LiPbP (P63mc)
functional: HSE06
calculated smallest direct gap: 1.22 eV

PbBr4 (plumbic bromide) (#12)
functional: r2SCAN
calculated smallest direct gap: 1.99 eV

AcBr2F (P63/mmc)
functional: HSE06
calculated smallest direct gap: 5.27 eV

NaScTi2O6 (#31)
functional: HSE06
calculated smallest direct gap: 4.30 eV
density ρ: 4.16 g cm⁻³

CaSnI4 (#25)
functional: HSE06
calculated smallest direct gap: 2.02 eV

SrAlSbTe (#156)
functional: r2SCAN
calculated smallest direct gap: 1.17 eV

Na3Sc(BO3)2 (P-3)
functional: HSE06
calculated smallest direct gap: 5.35 eV

HgHfO3 (#167)
functional: HSE06
calculated smallest direct gap: 2.81 eV

CuScTe2 (#156)
functional: HSE06
calculated smallest direct gap: 1.61 eV
density ρ: 5.74 g cm⁻³
E_hull (compound itself excluded from the hull): 16 meV/atom

Zr3Po3Cl14 (P2)
functional: HSE06+D3
calculated smallest direct gap: 1.93 eV
density ρ: 4.07 g cm⁻³

cubic sodium tetrathiophosphate
functional: r²SCAN+rVV10
calculated smallest direct gap: 2.61 eV
observed: Na3PS4 (P-421c): band gap = 4.05 eV (powder, UV-vis diffuse reflectance)

Rb4PtZnO2 (#12)
functional: HSE06
calculated smallest direct gap: 2.19 eV

SbAsO4 (#11)
functional: HSE06+D3
calculated smallest direct gap: 4.98 eV
density ρ: 4.96 g cm⁻³
E_hull (compound itself excluded from the hull): 16 meV/atom

NbO2Br (niobium dioxide bromide) (#40)
functional: HSE06
calculated smallest direct gap: 2.88 eV

Na2BeI4 (P21)
functional: HSE06
calculated smallest direct gap: 4.57 eV
bandgap calculated with spin–orbit coupling (SOC): 4.25 eV

Tl2HfSe3 (#12)
functional: HSE06
calculated smallest direct gap: 1.71 eV